Calculated properties

Formula, Space group, Case, Method, Remark, Result, observed
Sc5Ni, No. 2, -, r²SCAN, -, density of states within about 0.4 eV of the Fermi energy 1.241 states/eV per atom, -
RaMg2S3, No. 71, -, GGA-PBEsol, -, calculated Eg 2.06 eV, -
Al2NP (11-20), No. 160, 6.9 Å film, HSE, -, ionization potential (IP) 5.75 eV, -
MgHg2SSe2, No. 36, "substitutional Bi on the Hg site (Bi_Hg), 1 in 12", SG4, doubtful: it includes the strain energy of another functional's geometry, substitutional energy 0.80 eV, -
VMoF6, No. 148, "neutral vacant vanadium site (Va_V), 32-atom cell, from the pure elements", r²SCAN, -, ΔEf 5.40 eV, -
Ba4In2O, No. 11, "substitutional S on the O site (S_O), 1 in 4", r²SCAN, -, density of states within about 0.4 eV of the Fermi energy 0.704 states/eV per atom, -
InAsF6 (11-20), No. 148, 7.6 Å film, r²SCAN, -, surface energy γ 0.09 J/m², -
ordered CdAs1.75P0.25, No. 1, -, HSEsol, -, calculated Eg 1.61 eV, -
KMgAgSe2, Cmme, "neutral K-on-Ag antisite, 30-atom cell, from the pure elements", PBEsol+D3, doubtful: it includes the strain energy of another functional's geometry, ΔEf -1.16 eV, -
CaTi2WO8 (010), No. 12, 9.6 Å film, LDA+U, doubtful: it includes the strain energy of another functional's geometry, surface energy γ 1.26 J/m², -
Fe2Co2Ni (100), No. 107, 4.9 Å film, HSE, "doubtful: the run may have ended in a false, metastable or unconverged electronic or spin state", total magnetic moment per atom 2.24 μB/atom, -
In3PAs2, No. 6, -, LDA, -, calculated Eg 0.00 eV, "In3PAs2 (alloy, F-43m): band gap 0.7 eV (0 K, transmission edge and photoluminescence)"
Sr4Au3Bi, No. 139, -, HSE, -, density of states within about 0.4 eV of the Fermi energy 0.446 states/eV per atom, -
Nb3Rh, No. 223, "substitutional Sb on the Nb site (Sb_Nb), 1 in 24", GGA-PBEsol, -, density of states within about 0.4 eV of the Fermi energy 0.881 states/eV per atom, -
Rh3GeBi2, No. 36, -, MS-PBEl, doubtful: it includes the strain energy of another functional's geometry, E_f -0.32 eV atom⁻¹, -
ferrous pyrophosphate (010), No. 12, 11.9 Å film, MACE-MPA-0 (machine-learned potential), "doubtful: the cells may differ in a second way, such as a distortion that only some of them made, so their differences needn't come from the stated change", surface energy γ 0.80 J/m², -
TaNb2Mo3Co15Pt3, No. 1, -, r²SCAN, -, calculated Eg 0.00 eV, -
YbPtSb, No. 216, "neutral vacant Pt site (Va_Pt), 24-atom cell", HSE, -, density of states within about 0.4 eV of the Fermi energy 0.961 states/eV per atom, -
Y3SnTe2, No. 15, "substitutional Se on the Te site (Se_Te) (site 2 of 2), 1 in 12", GAM, -, density of states within about 0.4 eV of the Fermi energy 0.338 states/eV per atom, -
Ra2LuSbO6, No. 225, "neutral O interstitial (O_i), 30-atom cell", GGA-PBEsol, -, displacement d_max of the most displaced host atom 0.294 angstrom, -
CaHfGeO5, C2/c, "N substituting for O (site 1 of 3), 1 in 20", r²SCAN, -, substitutional energy 5.66 eV, -
Fr3OI (10-10), No. 194, 14.1 Å film, GGA-PBEsol, -, surface energy γ 0.08 J/m², -
Pb3SeTe2 (110), No. 129, 9.6 Å film, GGA-PBEsol, -, ionization potential (IP) 4.47 eV, -
YbBi2O4Br, P4/mmm, -, r²SCAN, -, density of states within about 0.4 eV of the Fermi energy 0.403 states/eV per atom, -